Simulation summary

Formula  Symmetry  Case  Functional  Result  experimental value
h-BN  P63/mmc  +1.2% uniaxial strain along [1-100]  LDA  mean atomic volume 8.8 Å³ per atom  unstrained BN (P63/mmc): volume = 9.04 Å³/atom (diffraction)
Ga4Al2P3Sb3  No. 25  -  PBE  E_f -0.26 eV atom⁻¹  -